Calculated properties

Pd2Cu2InGa in P-6m2 was studied in MACE-MPA-0 (machine-learned potential), where its elastic stiffness c44 equals 19.40 GPa.
Within WC, the Ru-Co compound RuCo in Pm-3m, No. 221 is found to have a net magnetization of 0.81 Bohr magnetons per atom.
WSeTe in P-6m2, No. 187 (+1% equibiaxial strain in (0001)) was studied in rev-vdW-DF2, where its V/N equals 23.3 A^3/atom.
Within PBEsol, YScInN3 (yttrium scandium indium nitride) in P3m1, No. 156 is found to have an a-axis lattice constant of 3.322 Å, a c lattice constant of 7.950 Å, a mass per unit volume of 6.353 g cm⁻³, a mean NN distance of 2.306 Å, a d_min(In–first shell) of 2.327 Å and a maximum first-shell In–neighbour separation r_max of 2.357 Å.
ZrTiO4 (zirconium titanium oxide) in I-4m2, No. 119 was studied in HSE03, where its computed band-gap energy equals 3.49 eV. Experimentally, ZrTiO4 (alloy, Pbcn) has a band gap of 3.65 eV (diffuse reflectance at room temperature).
Within SCAN, Li2HfMoO6 (lithium hafnium molybdenum oxide) in R3, No. 146 is found to have a directional harmonic mean hole mass ⟨1/mh*⟩⁻¹ of 1.954 m₀.
Zn2SeS in P3m1, No. 156 (uniaxial strain ∥ [11-20]: -2%) was studied in Stillinger-Weber (force field), where its energy relative to the unstrained structure equals 2.311 meV/atom and its uniaxial normal stress (compression negative) equals -1.771 GPa.
Within LDA, CuPt-ordered InGaSb2 is found to have a shear modulus (VRH average) of 25.33 GPa, a VRH-averaged elastic modulus E of 64.96 GPa, an elastic stiffness c11 of 85.88 GPa, an elastic stiffness c12 of 32.93 GPa, an elastic stiffness c13 of 28.52 GPa and an elastic stiffness c33 of 95.98 GPa.
Within PBEsol, Sr2H2ClBr in P4mm, No. 99 (uniaxial strain ∥ [100]: -0.8%) is found to have a computed band-gap energy of 3.68 eV.
Within rev-vdW-DF2, Al3B3N5Sb in P3m1, No. 156 (remark: doubtful: the cells may differ in a second way, such as a distortion that only some of them made, so their differences needn't come from the stated change) is found to have an E_f of -0.44 eV per atom.
Ni4Pb2O9F2 in C2/m was studied in PBE+U, where its a-axis lattice constant equals 14.43 Å, its b-axis length equals 3.836 Å, its c lattice constant equals 10.18 Å and its interaxial angle β in the conventional cell equals 134.4 °.
Within GLLB-SC, a sheet of HfZrSe4 (+1.2% uniaxial strain in its plane, at right angles to a shortest lattice vector) (remark: doubtful) is found to have an effective mass of electrons of 0.35 m₀.
HfZrTi2Si8 (hafnium zirconium titanium silicide) in Amm2, No. 38 (-2% equibiaxial strain in (001)) was studied in r²SCAN, where its V/N equals 15.0 A^3/atom.
BaPbHf2O6 (barium lead hafnium oxide) in P4/mmm, No. 123 was studied in LDA+U (remark: doubtful), where its effective mass of electrons equals 0.84 m₀.
Within rigid-ion Morse (force field), MgAl2SnO6 (magnesium aluminum tin oxide) in R32, No. 155 is found to have a V/N of 9.6 A^3/atom.
the Tb-Zn-Ga compound TbZn2Ga in Fm-3m, No. 225 was studied in MACE-MPA-0 (machine-learned potential), where its lowest zone-center optical phonon frequency (negative if imaginary) equals 127.6 cm^-1.